First-principles data

At the HSE06 hybrid DFT level, MgZn2BeTe4 in I-42m, no. 121 shows a calculated band gap of 2.74 eV.
According to G0W0 with spin-orbit coupling, Ca6Bi2S9 in Cmcm, no. 63 has a calculated band gap of 2.51 eV.
At the HSE06 hybrid DFT level, Li2Cd29Sn2Te32 in P-4m2 shows a calculated band gap of 1.05 eV.
At the r2SCAN meta-GGA level, CaSiF6 in Pn-3, no. 201 shows a calculated band gap of 8.55 eV.
At the HSE06 hybrid DFT level, Ga24RhB7N32 in P1, no. 1 shows a calculated band gap of 1.68 eV.
At the r2SCAN meta-GGA level, LaZr2N3 in Immm, no. 71 shows a calculated band gap of 0.00 eV.
According to HSE06 hybrid DFT, CaMgZr2N4 in R3m, no. 160 has a calculated band gap of 1.70 eV.
At the r2SCAN meta-GGA level, BeGa23Nb5PO48 in P1, no. 1 shows a calculated band gap of 0.93 eV.
According to DD-r²SCANH with spin-orbit coupling, BaMgTe2 in R-3m, no. 166 has a calculated band gap of 2.29 eV.
At the r2SCAN meta-GGA level, Pb2YSbO6 in C2, no. 5 shows a calculated band gap of 3.22 eV.
At the HSE06 hybrid DFT level, AlSiTe in R-3m, no. 166 shows a calculated band gap of 1.50 eV.
According to HSE06 hybrid DFT, CsNb3O6 in P-62m has a calculated band gap of 0.88 eV.
According to HSE06 hybrid DFT, CdInF3 in Pnma, no. 62 has a calculated band gap of 3.45 eV.
At the r²SCANh level, Zn23SnMo8N32 in Cm, no. 8 shows a calculated band gap of 1.55 eV.
At the r²SCAN+rVV10 level, BaLuYSn2Se in Pmmn, no. 59 shows a calculated band gap of 0.00 eV.
At the HSEsol level, Mg8TiCd8Sn15P32 in P-4, no. 81 shows a calculated band gap of 1.81 eV.
At the DD-RSH-CAM with spin-orbit coupling level, LiCaYMgS4 in P2/m shows a calculated band gap of 3.74 eV.
According to HSE06 hybrid DFT, LiY7Cu16O32 in P1, no. 1 has a calculated band gap of 1.54 eV.
At the HSE06 hybrid DFT level, Ba2Sc2(B2O5)(BO3)2 in C2/c, no. 15 shows a calculated band gap of 5.86 eV.
At the HSE06 hybrid DFT level, Li3Ga3As4O12 in P2_12_12, no. 18 shows a calculated band gap of 4.77 eV.
At the r2SCAN meta-GGA level, Tl2Pt2O7 pyrochlore shows a calculated band gap of 1.04 eV.
When Ge2SeS (alloy, Pnma) is measured, the band gap is 1.28 eV (optical absorption). At the G0W0 with spin-orbit coupling level, Ge2SeS in Pmc2_1, no. 26 shows a calculated band gap of 1.76 eV.
According to HSE06 hybrid DFT, MgHfF6 in R-3, no. 148 has a calculated band gap of 9.91 eV.
At the r²SCAN+rVV10 level, Mg2InAsTe2 in Cmc21 shows a calculated band gap of 2.04 eV.
At the HSE06 hybrid DFT level, TlLaTe2 in R-3m, no. 166 shows a calculated band gap of 1.35 eV.
At the G0W0 with spin-orbit coupling level, Ag2CdSiSe2S2 in C2 shows a calculated band gap of 1.83 eV.
At the HSE06 hybrid DFT level, Cu2Zn2Ge3I12 in P-1 shows a calculated band gap of 2.62 eV.
According to HSEsol, Ag15Cd8Ge8BSe32 in P1, no. 1 has a calculated band gap of 0.68 eV.
At the r²SCANh level, KNaGe2O5 in P21/c shows a calculated band gap of 4.75 eV.
At the HSEsol level, BaLa2O4 in P1, no. 1 shows a calculated band gap of 4.54 eV.
At the HSE06 hybrid DFT level, Ca3(PO4)2 in R-3m, no. 166 shows a calculated band gap of 7.48 eV.
In the lab, GeTe2 (phase not stated) shows an optical gap of 0.81 eV (film, annealed at 160 °C, partly crystallised, Tauc plot). At the r²SCAN+D4 level, GeTe2 in P42/nmc shows a calculated band gap of 0.00 eV.